DFT results

Ti2SeS2 [C2/c] | HSE06+D3 | largest atomic moment: 0.79 μB | magnetisation: 0.06 T
F₇FeRe [P1, No. 1] | r²SCAN+U+rVV10 (remark: the magnetic order is undecided) | largest atomic moment: 3.52 μB | magnetisation: 0.22 T | lead of parallel spins over the best other order: -12 meV per magnetic atom
CuMg₃O₄ [Cmmm, No. 65] | r²SCAN+U | largest atomic moment: 0.71 μB | magnetisation: 0.00 T | lead of parallel spins over the best other order: -2 meV per magnetic atom
CrNiC [Pnma] | r2SCAN (remark: the magnetic order is undecided) | largest atomic moment: 1.37 μB | magnetisation: 0.04 T | size of the spin polarisation at Fermi level: 10 %
CuFeKrNiS₄ [P1, No. 1] | r²SCAN+rVV10 (remark: the magnetic order is undecided) | largest atomic moment: 3.38 μB | magnetisation: 0.07 T | size of the spin polarisation at Fermi level: 28 % | lead of parallel spins over the best other order: -146 meV per magnetic atom
Na₂CoP₂O₇ (sodium cobalt diphosphate) [P4̄2₁m, No. 113] | r²SCAN+U+rVV10 | largest atomic moment: 2.52 μB | magnetisation: 0.00 T | lead of parallel spins over the best other order: -5 meV per magnetic atom
Fe₁₂O₃₀PV₅ [C2, No. 5] | r²SCAN+U | largest atomic moment: 3.97 μB
W3Ru3Cd [Cm] | r2SCAN (remark: the magnetic order is undecided) | largest atomic moment: 0.26 μB | magnetisation: 0.00 T | size of the spin polarisation at Fermi level: 0.00 % | lead of parallel spins over the best other order: 1 meV per magnetic atom
CoInPdSc [F4̄3m, No. 216] | r2SCAN | largest atomic moment: 1.66 μB | magnetisation: 0.00 T | size of the spin polarisation at Fermi level: 0.00 % | lead of parallel spins over the best other order: -40 meV per magnetic atom
BiFeO₃ (bismuth iron oxide) [Pc, No. 7] | r²SCAN+U | largest atomic moment: 3.84 μB | magnetisation: 0.00 T | lead of parallel spins over the best other order: -20.4 meV per magnetic atom [observed: BiFeO3 (rhombohedral R3c): saturation magnetisation = 0.0149 T (film, 298 K, weak ferromagnetism, maximum field 30 kOe, substrate contribution subtracted, magnetic hysteresis loop); BiFeO3 (rhombohedrally distorted perovskite, R3c): ordered moment = 4.11 μB (single crystal, for Fe)]
CoCrF₇ [C2/m, No. 12] | HSE06+D3 | largest atomic moment: 3.19 μB | magnetisation: 0.00 T | lead of parallel spins over the best other order: -45 meV per magnetic atom
O₆TcTi₂ [P2/m, No. 10] | r2SCAN | largest atomic moment: 1.54 μB | magnetisation: 0.00 T | lead of parallel spins over the best other order: -185 meV per magnetic atom
BiO₄Ru [C2, No. 5] | r²SCAN+rVV10 | largest atomic moment: 1.33 μB | magnetisation: 0.00 T | lead of parallel spins over the best other order: -107 meV per magnetic atom
NaNi₄O₈ [C2/m, No. 12] | r2SCAN (remark: the magnetic order is undecided) | largest atomic moment: 0.31 μB | magnetisation: 0.10 T | size of the spin polarisation at Fermi level: 100 % | lead of parallel spins over the best other order: 3.8 meV per magnetic atom
O₄V₃ [P2, No. 3] | r²SCAN+U | largest atomic moment: 2.02 μB | magnetisation: 0.16 T | size of the spin polarisation at Fermi level: 96 % | lead of parallel spins over the best other order: -85 meV per magnetic atom
Fe3O5 [P21/c] | r²SCAN+U | largest atomic moment: 3.91 μB | magnetisation: 0.00 T | lead of parallel spins over the best other order: -181 meV per magnetic atom
La₂PuTh₂ [R3̄m, No. 166] | r²SCAN+rVV10 | largest atomic moment: 5.87 μB | magnetisation: 0.48 T | size of the spin polarisation at Fermi level: 27 % | lead of parallel spins over the best other order: 47.1 meV per magnetic atom
Co₂FeNb₂Sb₃ [R3m, No. 160] | r2SCAN | largest atomic moment: 2.87 μB | magnetisation: 0.00 T | size of the spin polarisation at Fermi level: 0.00 % | lead of parallel spins over the best other order: -32 meV per magnetic atom
CoPd₂SiSr₂ [C2/m, No. 12] | r2SCAN | largest atomic moment: 1.62 μB | magnetisation: 0.00 T | size of the spin polarisation at Fermi level: 0.00 % | lead of parallel spins over the best other order: -26 meV per magnetic atom
tetragonal lithium manganese dioxide [I4₁/amd, No. 141] | r²SCAN+U | largest atomic moment: 3.30 μB | magnetisation: 0.00 T | lead of parallel spins over the best other order: -57 meV per magnetic atom [observed: LiMnO2 (Pmmn): ordered moment = 3.69 μB (for Mn, 11 K, neutron powder diffraction)]
NaRuO2F2 [P-421c] | r2SCAN | largest atomic moment: 1.15 μB | magnetisation: 0.00 T | lead of parallel spins over the best other order: -182 meV per magnetic atom
C₃CaPd₅ [P3, No. 143] | r2SCAN (remark: the magnetic order is undecided) | largest atomic moment: 0.14 μB | magnetisation: 0.02 T | size of the spin polarisation at Fermi level: 19 % | lead of parallel spins over the best other order: 1 meV per magnetic atom
F₆LaMn [P2₁/c, No. 14] | r²SCAN+U | largest atomic moment: 3.25 μB | magnetisation: 0.00 T | lead of parallel spins over the best other order: -15 meV per magnetic atom
NbSbSe₄ [P6̄m2, No. 187] | r²SCAN+rVV10 (remark: the magnetic order is undecided) | largest atomic moment: 0.58 μB | magnetisation: 0.07 T | size of the spin polarisation at Fermi level: 17 % | lead of parallel spins over the best other order: 0.0 meV per magnetic atom
La₃O₁₂V₄ [Pm, No. 6] | r2SCAN | largest atomic moment: 0.97 μB | magnetisation: 0.00 T | lead of parallel spins over the best other order: -49 meV per magnetic atom
Mn2AlGe2 [C2/m] | r2SCAN | largest atomic moment: 3.39 μB | magnetisation: 0.00 T | size of the spin polarisation at Fermi level: 0.00 %
CuGa₃O₆ [P2/m, No. 10] | r2SCAN (remark: the magnetic order is undecided) | largest atomic moment: 1.00 μB | magnetisation: 0.06 T | size of the spin polarisation at Fermi level: 19 %
CrSSe₃TiZn [P3m1, No. 156] | r²SCAN+rVV10 (remark: the magnetic order is undecided) | largest atomic moment: 2.90 μB | magnetisation: 0.16 T | lead of parallel spins over the best other order: -8 meV per magnetic atom
Ag₂CF₆O₂Rh [P1̄, No. 2] | r²SCANh | largest atomic moment: 0.57 μB | magnetisation: 0.00 T | lead of parallel spins over the best other order: -1 meV per magnetic atom
LiV2O3 [C2/m] | r²SCAN+U | largest atomic moment: 1.82 μB | magnetisation: 0.00 T | size of the spin polarisation at Fermi level: 0.00 % | lead of parallel spins over the best other order: -149 meV per magnetic atom
KNaTe₄Ti₂ [P3̄m1, No. 164] | r2SCAN (remark: the magnetic order is undecided) | largest atomic moment: 0.92 μB | magnetisation: 0.10 T | lead of parallel spins over the best other order: 0.0 meV per magnetic atom
Se₄TeTi₂V [P1̄, No. 2] | r²SCAN+rVV10 (remark: the magnetic order is undecided) | largest atomic moment: 2.20 μB | magnetisation: 0.19 T | size of the spin polarisation at Fermi level: 46 % | lead of parallel spins over the best other order: 1 meV per magnetic atom